According to GGA-PBE, the TiNbCN(110) surface (P4/mmm, no. 123) (8.7 Å film) has a work function Φ of 3.13 eV. At the GGA-PBEsol level, the Hf2CN(10-10) surface (P-3m1, no. 164) (8.2 Å film) shows a work function Φ of 3.44 eV. At the GGA-PBEsol level, a neutral vacancy on the magnesium sublattice (VMg) in a sheet of MgNSe3 (30-atom cell) (remark: doubtful) shows a work function Φ of 5.25 eV. According to optB88-vdW, the Fe2CoPd(001) surface (Cmcm, no. 63) (8.1 Å film) has a work function Φ of 4.64 eV. According to GGA-PBEsol, the CeMn2Ge2(100) surface (I4/mmm, no. 139) (3.9 Å film) (remark: doubtful) has a work function Φ of 4.11 eV. At the DFT-LDA level, V substituting for W in a sheet of WSe2 (1 in 12) shows a work function Φ of 5.49 eV. At the DFT-LDA level, the TaNbCN(11-20) surface (P3m1, no. 156) (4.5 Å film) shows a work function Φ of 3.84 eV. According to GGA-PBEsol, the FeCoB2(010) surface (Pmc21, no. 26) (11.8 Å film) has a work function Φ of 4.52 eV. According to r²SCAN, the (100) surface of AgInBi (Imm2) (6.4 Å film) has a work function Φ of 3.88 eV. According to GGA-PBE, the W2GeSi3(010) surface (Amm2, no. 38) (4.6 Å film) has a work function Φ of 4.60 eV. According to DFT-LDA, the fluorite-type cobalt disilicide(111) surface (12.3 Å film) has a work function Φ of 5.17 eV. As measured, CoSi2 (Fm-3m) has a work function of 4.4 eV. At the GGA-PBEsol level, the MoPt2(010) surface (Immm, no. 71) (9.8 Å film) shows a work function Φ of 5.01 eV. According to GGA-PBE, the PdNiSi2(010) surface (Pmn21, no. 31) (16.1 Å film) has a work function Φ of 4.70 eV. At the GGA-PBEsol level, the (11-20) surface of MgPb (R-3m) (8.9 Å film) shows a work function Φ of 3.73 eV. According to RPBE, the potassium(111) surface (Im-3m, no. 229) (10.6 Å film) has a work function Φ of 2.19 eV. In the lab, K (bcc, Im-3m) shows a work function of 2.24 eV. At the GGA-PBEsol level, a slab cut parallel to the (11-20) plane of dicalcium nitride (about 9 Å thick, with Sr for the outermost Ca) shows a work function Φ of 2.27 eV. At the r²SCAN level, the TaNbN(11-20) surface (P3m1, no. 156) (4.6 Å film) shows a work function Φ of 3.48 eV. According to GGA-PBE, the C49-titanium disilicide(100) surface (7.1 Å film) has a work function Φ of 4.29 eV. Measurements on TiSi2 (Fddd) find a work function of 3.95 eV. According to GGA-PBE, the (11-20) surface of MoP (P-6m2) (6.4 Å film) has a work function Φ of 4.55 eV. At the r²SCAN level, the Ni3Te2(010) surface (P21/m, no. 11) (3.7 Å film) shows a work function Φ of 4.76 eV. According to WC, the ZnSnCTe(11-20) surface (R3m, no. 160) (5.7 Å film) has a work function Φ of 4.47 eV. At the GGA-PBEsol level, the CoWP(010) surface (Pnma, no. 62) (3.8 Å film) shows a work function Φ of 4.63 eV. At the vdW-DF level, the (001) surface of C49 HfSi2 (Cmcm) (5.5 Å film) shows a work function Φ of 4.16 eV. When HfSi2 (Cmcm) is measured, the work function is 4.51 eV (298 K). According to r²SCAN, the Mg2HgZnO4(010) surface (Amm2, no. 38) (8.0 Å film) (remark: doubtful: the cells may differ in a second way, such as a distortion that only some of them made, so their differences needn't come from the stated change) has a work function Φ of 5.41 eV. According to HSE, a 2D sheet of 2H graphite (carbon) (3 layers) has a work function Φ of 4.37 eV. In experiments on C (graphene, P63/mmc), the work function is 4.5 eV (monolayer, UPS). At the DFT-LDA level, the W2MoSi6(001) surface (C222, no. 21) (13.2 Å film) shows a work function Φ of 4.48 eV. According to rev-vdW-DF2, a sheet of CoI2 (P-3m1) (4 layers) has a work function Φ of 4.80 eV. At the DFT-LDA level, the B20 PtAl(001) surface (P213, no. 198) (4.9 Å film) shows a work function Φ of 4.99 eV. According to GGA-PBEsol, the divanadium nitride(110) surface (I41/amd, no. 141) (4.2 Å film) has a work function Φ of 3.76 eV. According to PBE+D3(BJ), the (0001) surface of Ga13C2 (R-3m) (11.9 Å film) (remark: doubtful) has a work function Φ of 3.73 eV. At the GGA-PBE level, a slab cut parallel to the (010) plane of AgAl3 (about 12 Å thick ({110} on the underlying cubic axes), with Cu for the outermost Ag) shows a work function Φ of 4.12 eV. At the GGA-PBE level, a 2D sheet of WMoTe4 (Pmn21, no. 31) (2 layers) shows a work function Φ of 4.41 eV.